| formula | space group | system | method | remark | total magnetic moment per atom [μB per atom] | experiment |
|---|---|---|---|---|---|---|
| double perovskite Ba₂BiErO₆ | - | - | r2SCAN meta-GGA | - | 0.30 | - |
| calcium iron oxide (CaFeO₂) | No. 123 | same cell size and shape as CaCuO₂ | r2SCAN+rVV10 | - | 0.87 | - |
| LiRuF6 | P312 | - | PBEsol+U | - | 0.38 | - |
| CaFeOSe | No. 4 | - | r2SCAN meta-GGA | - | 0.00 | - |
| uranium nitride bromide | No. 129 | - | HSE06 hybrid DFT | - | 0.67 | - |
| Cu₃Ni intermetallic | No. 225 | same cell size and shape as Cu₃Al | HSE06 hybrid DFT | - | 0.00 | - |
| FeCo3Cu2 | P2/m | - | optB86b-vdW | - | 1.20 | - |
| S₇Se₃Sn₃V₂ | No. 156 | - | HSE06+D3(BJ) | - | 0.13 | - |
| K2NaCuF6 | Fm-3m | - | SCAN | - | 0.20 | - |
| zinc nickel oxide (Zn₅NiO₆) | No. 12 | shear strain of +3% between the [100] and [010] directions | GGA-PBEsol | - | 0.17 | - |
| PtNi intermetallic | No. 166 | +1% (112̄0) biaxial strain | DFT-LDA | - | 0.46 | unstrained Ni0.5Pt0.5 (alloy, Fm-3m): saturation moment per atom = 0.22 μB (average moment per atom) |
| Zr₂FeZn intermetallic | No. 123 | - | DFT-LDA | - | 0.13 | - |
| V₂Ag₅Au₃ intermetallic | No. 38 | - | HSE06 hybrid DFT | - | 0.58 | - |
| CrNb2CN2 | Immm | +3% biaxial strain in the (010) plane | r2SCAN meta-GGA | - | 0.00 | - |
| NbCoPb intermetallic | No. 216 | same cell size and shape as NbIrPb | WC | - | 0.00 | - |
| vanadium oxide (VO₃) | No. 166 | - | GGA-PBEsol | - | 0.07 | - |
| manganese diphosphide | No. 191 | - | HSE06 hybrid DFT | not the ground state | 0.00 | - |
| SRO | No. 140 | - | r2SCAN+SOC | - | 0.40 | SrRuO3 (orthorhombic perovskite, Pnma): saturation moment per atom = 0.28 μB |
| barium nickel zinc bromide (BaNiZnBr₆) | No. 149 | - | WC | - | 0.22 | - |
| iron cobalt germanide (FeCoGe₄) | No. 65 | - | GGA-PBEsol | - | 0.05 | - |
| Ni₂CuAl₄ intermetallic | No. 139 | same cell size and shape as Ni₂CuZn₄ | GGA-PBEsol | - | 0.00 | - |
| CrFe4Pt | F-43m | - | mBEEF | - | 2.57 | - |
| iron cobalt germanide (Fe₃Co₄Ge) | No. 123 | pressure: 8 GPa | LDA (VWN) | - | 1.74 | - |
| cesium cobalt chloride (Cs₂CoCl₆) | No. 225 | - | r2SCAN meta-GGA | - | 0.11 | - |